compound, space group, case, theory, remark, calculated band-gap energy [eV], measured
InGaO3, R-3, "(0001) surface, t_film = 9.4 Å", PBEsol, -, 1.86, "bulk InGaO3 (β-Ga2O3 type, C2/m): band gap 3.3 eV (approximate)"
ordered GeS0.5Se0.25Te0.25, Pm, -, HSE06@PBE, -, 0.95, -
monoclinic HfO2, -, "(001) surface, t_film = 7.8 Å", HSEsol, "doubtful: the cells may differ in a second way, such as a distortion that only some of them made, so their differences needn't come from the stated change", 5.74, "bulk HfO2 (monoclinic, P21/c): band gap 5.8 eV"
β-SbO2, C2/c, "(001) surface, 14.3 Å film", PBEsol, -, 0.00, bulk SbO2 (phase not stated): optical gap 2.95 eV (UV spectroscopy)
RuGe, Pm-3m, -, LDA, -, 0.00, "RuGe (B20 cubic, P213): band gap 0.15 eV (ceramic, electrical resistivity)"
Y2Sc2InN5, C2/m, "(100) surface, t_film = 14.3 Å", r2SCAN, -, 0.00, -
Li2PbGeS4, I-42m, -, r2SCAN, -, 2.64, "optical gap 2.41 eV (reported as an indirect gap, at an unstated temperature)"
C14 MgZn2, -, "(10-10) surface, t_film = 4.5 Å", LDA, -, 0.00, "bulk MgZn2 (P63/mmc): band gap 0 eV (metallic, no gap)"